DFT results

## Mn5SnO8 [C2]
r2SCAN+U shifted to the HSE06 gap results
calculated onset above band gap: 0.27 eV
onset of direct absorption at 10 per μm: 1.92 eV
direct absorption at 589 nm: 16 per μm
efficiency of an ideal solar cell 0.5 μm thick by direct absorption: 24.9 %

## orthorhombic NaAuBr4·2H2O [#62]
r2SCAN+rVV10 results
volume: 18.0 Å³/atom
experiment: volume 18.96 Å³/atom (293 K, diffraction)

## HfAuGa [F-43m]
r2SCAN results
volume: 20.1 Å³/atom

## Sb2Te3 [C2/m]
r2SCAN+rVV10 results
elastic constant (C11): 32.5 GPa
elastic constant (C12): 12.1 GPa
elastic constant (C13): 13.7 GPa
elastic constant (C22): 75.7 GPa
elastic constant (C23): 19.6 GPa
elastic constant (C33): 22.7 GPa

## monoclinic InSbTe2 [#11]
HSE06 results
calculated band gap with spin-orbit coupling: 0.00 eV

## monoclinic PrCuS2 [#14]
r2SCAN shifted to the HSE06 gap results
refractive index at long wavelengths: 2.79
electronic permittivity: 7.80
refractive index at 589 nm: 3.17
birefringence at long wavelengths: 0.111
birefringence at 589 nm: 0.239
onset of direct absorption at 1 per μm: 2.12 eV

## monoclinic C8H7ClFNO [#9]
r2SCAN+rVV10 results
formation energy: -0.30 eV/atom

## tetragonal Ba2Pt3AuBi4 [#115]
r2SCAN+rVV10 results
absorption of a small sphere in water (400 to 700 nm): 21 μm²/μm³
absorption of a small sphere in water (700 to 1350 nm): 6.8 μm²/μm³